Simulation summary

| compound | symmetry | system | theory | remark | result | measured |
|---|---|---|---|---|---|---|
| Ti4Ta3VC8 | C2/m, #12 | ε_[001] = +2.4%, uniaxial | WC | doubtful: the average over energy may be far from the value at the Fermi level itself, and can even change the other way | density of states within about 0.4 eV of the Fermi energy 0.354 states/eV per atom | - |
| SrCaPt10 | P6/mmm | - | DFT (LDA) | - | density of states within about 0.4 eV of the Fermi energy 0.718 states/eV per atom | - |
| TaSiC2 | P3m1 | - | DFT (r2SCAN) | - | density of states within about 0.4 eV of the Fermi energy 0.189 states/eV per atom | - |
| WZrS2Te2 | Pm, #6 | - | PBE+D3(BJ) | - | density of states within about 0.4 eV of the Fermi energy 0.320 states/eV per atom | - |
| Zr2Mo5CrN8 | P2/m, #10 | pressure: 9 GPa | vdW-DF2 | - | density of states within about 0.4 eV of the Fermi energy 0.516 states/eV per atom | - |
| ordered Sn0.25Ge0.75 | Cm, #8 | sheared by +4.5% between the [001] and [100] axes | DFT-PBE | - | density of states within about 0.4 eV of the Fermi energy 0.112 states/eV per atom; E_strain 5.122 meV per atom; shear stress τ 1.301 GPa | - |
| Mo3ReS8 | Imm2, #44 | +1% equibiaxial strain in (010) | GFN1-xTB (tight binding) | doubtful: it relaxed to a cell whose proportions differ from the given one's by over 8% | density of states within about 0.4 eV of the Fermi energy 0.230 states/eV per atom; E_strain 1.926 meV per atom; mean biaxial stress (tension positive) 1.743 GPa | - |
| Fe2SnSi | P-6m2 | on the lattice of Fe2GeSi | DFT-PBEsol | - | density of states within about 0.4 eV of the Fermi energy 0.801 states/eV per atom; degree of spin polarisation around EF -60.49 %; maximum local spin moment 1.111 μ_B | - |
| CoRu3Si8 | Pm-3m, #221 | - | DFT-PBE | - | density of states within about 0.4 eV of the Fermi energy 0.539 states/eV per atom | - |
| MoSi3C4 | Cm | -2% uniaxial strain along [001] | GFN1-xTB (tight binding) | doubtful: the average over energy may be far from the value at the Fermi level itself, and can even change the other way | density of states within about 0.4 eV of the Fermi energy 0.204 states/eV per atom | - |
| RuMoSi4 | Cmme | - | RPBE | - | density of states within about 0.4 eV of the Fermi energy 0.184 states/eV per atom | - |
| Nb8CN7 | C2/m, #12 | ε_[100] = -0.5%, uniaxial | DFT (r2SCAN) | - | density of states within about 0.4 eV of the Fermi energy 0.265 states/eV per atom; E_strain 0.400 meV per atom; axial stress under uniaxial loading (tensile positive) -2.455 GPa | - |
| Sn2CGe | Cm | - | DFT (r2SCAN) | - | density of states within about 0.4 eV of the Fermi energy 0.080 states/eV per atom | - |
| Ge4Si5C5 | Cm | - | DFT (r2SCAN) | - | density of states within about 0.4 eV of the Fermi energy 0.092 states/eV per atom | - |
| Li6CoCl8 | Fm-3m | - | DFT-PBE | doubtful | density of states within about 0.4 eV of the Fermi energy 0.258 states/eV per atom; degree of spin polarisation around EF -98.25 % | - |
| RuPtCu2Al8 | C2 | +0.5% biaxial strain in the (001) plane | DFT-PBE | - | density of states within about 0.4 eV of the Fermi energy 0.454 states/eV per atom; E_strain 0.321 meV per atom; mean biaxial stress (tension positive) 0.622 GPa | - |
| Ni2CuAl | P3m1, #156 | at the lattice parameters of Ni2CuSn | DFT-PBE | - | density of states within about 0.4 eV of the Fermi energy 0.725 states/eV per atom | - |
| WVSe2Te2 | P3m1 | on the lattice of WMoSe2Te2 | DFT-PBEsol | - | density of states within about 0.4 eV of the Fermi energy 0.357 states/eV per atom; degree of spin polarisation around EF -22.26 %; maximum local spin moment 0.755 μ_B | - |
| ordered VW0.5Mo0.5S4 | P-6m2, #187 | - | DFT-PBE | - | density of states within about 0.4 eV of the Fermi energy 0.256 states/eV per atom; degree of spin polarisation around EF -23.72 %; maximum local spin moment 1.035 μ_B | - |
| ordered YCo4Ga0.5Al0.5 | Cmmm, #65 | - | DFT (r2SCAN) | - | density of states within about 0.4 eV of the Fermi energy 0.878 states/eV per atom; degree of spin polarisation around EF -44.35 %; maximum local spin moment 1.748 μ_B | - |
| Ti12In2TlSn | P-6m2, #187 | - | DFT-PBE | - | density of states within about 0.4 eV of the Fermi energy 1.181 states/eV per atom | - |
| spinel CuCr2Se4 | - | - | WC | - | density of states within about 0.4 eV of the Fermi energy 0.340 states/eV per atom; degree of spin polarisation around EF 66.58 %; maximum local spin moment 2.625 μ_B | ordered moment 2.64 μB (for Cr, by polarised neutron diffraction, on a single crystal) |
| Co10NiCu | P3m1, #156 | - | DFT (r2SCAN) | - | density of states within about 0.4 eV of the Fermi energy 0.756 states/eV per atom; degree of spin polarisation around EF -66.96 %; maximum local spin moment 1.979 μ_B | - |
| Hf5NbN6 | C2/m | -0.75% biaxial strain in the (001) plane | DFT (LDA) | - | density of states within about 0.4 eV of the Fermi energy 0.296 states/eV per atom | - |